DFT results

Within r2SCAN+rVV10, bismuth selenide (Bi2Se3) (space group Pbcn, orthorhombic) (no spin) is found to have an energy of formation of -0.38 eV/atom. Experiment gives Bi2Se3 (R-3m) a formation enthalpy of -140.2 kJ/mol.
Within r2SCAN+rVV10, Sr2GeWO6 (space group R3) is found to have a net moment of 0.00 μB/atom.
FeCuLaBaO5 (space group Pmm2, orthorhombic) was studied in r2SCAN+U, where its energy of formation equals -2.42 eV/atom.
Within r2SCANh, Ba2(SeO3)(SeO4) (space group Pmc21) is found to have an energy of formation of -1.94 eV/atom.
thallium iron selenide (TlFeSe2) (space group C2/m, monoclinic) was studied in r²SCAN, where its volume equals 27.2 Å³/atom. Experimentally, it has a volume of 25.75 Å³/atom (diffraction).
thallium yttrium tin sulfide (TlYSn2S4) (space group R3m, rhombohedral) was studied in r²SCAN, where its volume equals 26.1 Å³/atom.
MnFe2O4 (space group I-42m) was studied in r2SCAN+U (remark: the magnetic order is undecided), where its largest atomic moment equals 4.00 μB, its magnetisation equals 0.00 T and its lead of parallel spins over the best other order equals -278.7 meV per magnetic atom. As measured, MnFe2O4 (spinel, Fd-3m) has an ordered moment of 4.6 μB (powder, for Mn, 4.2 K, mean over tetrahedral A site, about 81% Mn, rest Fe, neutron diffraction) and a saturation magnetisation of 0.503 T (293 K).
silver lead telluride (AgPbTe2) (space group R-3m, rhombohedral) was studied in GGA-PBE, where its energy of formation equals -0.16 eV/atom.
Within r²SCAN, intermetallic LuHfPt4Sn2 (space group P63/mmc, hexagonal) is found to have an energy of formation of -0.94 eV/atom.
Within r²SCAN, cesium indium telluride (CsIn5Te8) (space group I-4, tetragonal) is found to have a volume of 47.7 Å³/atom.
intermetallic KLi3Bi (space group P-3m1, trigonal) was studied in GGA-PBE, where its energy of formation equals -0.37 eV/atom.
NiVSe (space group Pnma) was studied in GGA-PBE, where its largest atomic moment equals 1.65 μB, its magnetisation equals 0.00 T, its size of the spin polarisation at Fermi level equals 0.0 % and its lead of parallel spins over the best other order equals -40 meV per magnetic atom.
scandium nickel silicide (ScNi4Si) (space group Cmmm, orthorhombic) was studied in r²SCAN, where its energy of formation equals -0.58 eV/atom.
Within r2SCAN+rVV10, intermetallic YbAgBi (space group P63mc, hexagonal) is found to have a calculated band gap of 0.00 eV.
Within r²SCAN, Re2BeSi3 (space group C222) is found to have a calculated least direct gap of 0.54 eV.
Within r²SCAN, silver fluoride (AgF3) (space group C2/c, monoclinic) is found to have an energy of formation of -1.15 eV/atom.
Within r2SCAN+rVV10, rubidium sodium indium telluride (RbNaIn2Te4) (space group P4/mcc, tetragonal) is found to have a bulk modulus of 22 GPa.
potassium bismuth oxide (K5BiO5) (space group C2/m, monoclinic) was studied in r²SCAN, where its energy of formation equals -1.34 eV/atom.
CrBaHO2 (space group Amm2, orthorhombic) was studied in r²SCAN, where its largest atomic moment equals 2.18 μB, its magnetisation equals 0.00 T and its lead of parallel spins over the best other order equals -214 meV per magnetic atom.
Within r2SCAN+U+rVV10, MnH2F4 (space group Fddd, orthorhombic) is found to have an energy of formation of -2.23 eV/atom.
Within r2SCAN+U, MnNi2TeO6 (space group R3, rhombohedral) is found to have a density of 6.06 g/cm³ and an energy above competing phases of 13 meV/atom.
Within r²SCAN, cesium lithium chloride (CsLiCl2) (space group P4/mmm, tetragonal) is found to have an energy of formation of -2.05 eV/atom.
Within r2SCAN+U, CsCuCoF6 (space group C2/c) is found to have a volume of 15.3 Å³/atom.
Within HSE, 2-MnP4 is found to have a calculated band gap of 1.54 eV. As measured, MnP4 (monoclinic 8-layer (8L), C2/c) has a band gap of 0.28 eV (single crystal, thermal gap, twice the resistivity activation energy, resistivity vs temperature).